Simulation summary

HSE06 hybrid DFT run on Rb₂OsO₄ [I4̄2m, tetragonal], (101)-oriented surface, 15.2 Å film finished: electron affinity (EA) = 2.2 eV
DFT (PBEsol) run on CeGa₂ [P6/mmm, hexagonal] finished: cell volume per atom = 21 Å3/atom
r2SCAN meta-GGA run on Ta2V2C3 [C2/m], (001) surface, 10.0 Å film finished: nearest-neighbor distance averaged over all atoms = 2.019 Å, vertical distance between the film's topmost and bottommost nuclei = 8.240 Å, closest atom–atom distance = 1.900 Å
HISS run on Co2FeAl [Fm-3m] finished: density of states within about 0.4 eV of the Fermi energy = 0.409 states/eV per atom, spin polarisation of the electronic states near the Fermi level = -38.35 %, maximum atom-resolved spin moment = 3.241 Bohr magnetons; vs observed: CoFe0.5Al0.5 (Pm-3m): ordered moment = 2.68 μB (film, 10 nm, for Fe, 300 K, XMCD sum rules)
DFT (PBEsol) run on PtAgCuAl₉ [P4mm, tetragonal], substitutional Zn impurity at the Al site (ZnAl) (site 9 of 9), 1 in 36 finished: substitution energy E_sub = 0.1 eV
r2SCAN+SOC run on Y2Ir4CuP3 [P-4m2], neutral P vacancy (4-fold site), 40-atom cell finished: density of states within about 0.4 eV of the Fermi energy = 0.363 states/eV per atom
SevenNet-0+D3(BJ) (machine-learned potential) run on Ga₅Al₃P₅As₃ [P1, triclinic], substitutional Zn impurity at the Al site (ZnAl) (next to 1 As, 1 Ga and 2 P), 1 in 6 finished: substitution energy E_sub = 0.3 eV
r2SCAN+SOC run on Au₄Ag₅InSn₂ [P3m1, trigonal], substitutional Zn impurity at the Sn site (ZnSn) (site 1 of 2), 1 in 8 finished: density of states within about 0.4 eV of the Fermi energy = 0.288 states/eV per atom